DFT results

Calculations on AgLiSb2F12 in R-3m with PET-MAD-S 1.6 (machine-learned potential) yield a volume per atom of 17 Å^3/atom.

With GFN1-xTB (tight binding), we obtain for W3MoS8 in Imm2 a hole effective mass mh* harmonically averaged over directions of 0.753 m_0.

With optB88-vdW, we obtain for Cu2MnSn in Cmcm (ε_biax = -1.5% in the (100) plane) a net magnetization of 0.9 μB/atom. In the lab, unstrained Cu2MnSn (L21, Fm-3m) shows a saturation moment per atom of 1.03 μB (spontaneous magnetisation at 4.2 or 5 K).

With r²SCAN, we obtain for C15 YAl2 a density of states N(E) averaged over approximately EF ± 0.2 eV of 0.529 states/eV per atom and a Tm of 1844 K. Experimentally, it has a melting point of 1455 °C (congruent).

With r2SCAN+SOC, we obtain for InGaAlP3 in C2221 (remark: doubtful: it includes the strain energy of another functional's geometry) a ΔE vs. Imm2 order of 0.620 meV per atom.

With GGA-PBEsol, we obtain for Pd2In3 in P-3m1 (remark: doubtful: it includes the strain energy of another functional's geometry) a formation energy of -0.5 eV/atom. Measurements on Pd2In3 (P-3m1) find a formation enthalpy of -285 kJ/mol, or -0.5908 eV/atom (300 K, high-temperature direct drop calorimetry).

With GGA-PBE, we obtain for KSe4Cl in F-43m (under 4.5 GPa pressure) an a-axis lattice constant of 9.419 angstrom, a mass per unit volume of 3.103 g/cm³, an average nearest-neighbor distance of 2.660 angstrom and a first-shell ⟨d⟩ at the Se site of 2.420 angstrom.

Calculations on Zr2Rh in I4/mcm (ε_biax = -2.25% in the (001) plane) with PET-OMat-S (machine-learned potential) (remark: without LO-TO splitting) yield a highest Γ-point phonon frequency of 208 cm-1.

Calculations on Ga4N3Sb in P3m1 (under 0.5 GPa pressure) with rev-vdW-DF2 yield a density of states N(E) averaged over approximately EF ± 0.2 eV of 0.137 states/eV per atom.

Calculations on HfS2 in P63mc with PBE+D3(BJ) yield an εs of 30. Experimentally, HfS2 (CdI2 type, P-3m1) has a static permittivity of 23.1 (in the basal plane, 298 K, from oscillator fit to reflectance, infrared reflectance).

Calculations on W3MoO12 in Pmm2 (uniaxial strain ε = +2.4% along [010]) with GGA-PBE yield an a-axis lattice constant of 5.285 angstrom, a unit-cell edge length b of 10.96 angstrom, a c lattice constant of 3.993 angstrom, a mass per unit volume of 6.028 g/cm³, an average nearest-neighbor distance of 1.838 angstrom and a shortest O–neighbor distance in the first coordination shell of 1.720 angstrom.

Calculations on Sc2InAl2N5 in Imm2 (ordered, space group Imm2, 37% unlike pairs) with r²SCAN yield a volume per atom of 10 Å^3/atom.

Calculations on Ta2NbPO10 in Pm with GGA-PBE yield a formation energy of -2.4 eV/atom.

Calculations on hexagonal close-packed Li (+3.6% biaxial (11-20) strain at constant perpendicular cell length) with MEAM (force field) (remark: without LO-TO splitting) yield a highest Γ-point phonon frequency of 225 cm-1.

Calculations on ZrTi3Si4 in Pm with WC yield a density of states N(E) averaged over approximately EF ± 0.2 eV of 0.311 states/eV per atom.

Calculations on Bi2S3 in Pnma with PBE+D3(BJ) yield a hole effective mass mh* harmonically averaged over directions of 1.579 m_0.